wurtzite GaN [P63mc], -1.5% (0001) biaxial strain; GFN1-xTB (tight binding) (remark: without LO-TO splitting); highest-frequency Γ mode without LO–TO splitting: 467 cm^-1 [experiment: unstrained GaN (P63mc): highest zone-centre phonon 692 cm⁻¹ (300 K, inelastic x-ray scattering)]
Al3In [Pm-3m], -0.75% (111) biaxial strain; MACE-MPA-0 (machine-learned potential) (remark: without LO-TO splitting); highest-frequency Γ mode without LO–TO splitting: 225 cm^-1
CdPbS2 [P-4m2], lattice parameters set to CdHgS2 values; DFT (PBE) (remark: without LO-TO splitting); highest-frequency Γ mode without LO–TO splitting: 299 cm^-1
InYAl2N4 [P-42m]; DFT (PBE) (remark: without LO-TO splitting); highest-frequency Γ mode without LO–TO splitting: 646 cm^-1
beta-InSe [P63/mmc], +0.8% biaxial strain in the (0001) plane; MACE-MPA-0+D3(BJ) (machine-learned potential) (remark: without LO-TO splitting); highest-frequency Γ mode without LO–TO splitting: 218 cm^-1 [experiment: unstrained InSe (P63/mmc): highest zone-centre phonon 226.7 cm⁻¹ (single crystal, Raman)]
MoS2, freestanding sheet, uniaxial strain of +1% in the sheet plane, transverse to the shortest primitive vector; DFT (PBE) (remark: without LO-TO splitting); highest-frequency Γ mode without LO–TO splitting: 457 cm^-1
cubic BAs [F-43m], -1.6% biaxial strain in the (001) plane; RPBE (remark: without LO-TO splitting); highest-frequency Γ mode without LO–TO splitting: 685 cm^-1 [experiment: unstrained BAs (zinc blende, F-43m): highest zone-centre phonon 697.7 cm⁻¹ (single crystal, Raman spectroscopy)]
Li2ZnSnS4 [Pmn21]; MACE-MPA-0 (machine-learned potential) (remark: without LO-TO splitting); highest-frequency Γ mode without LO–TO splitting: 389 cm^-1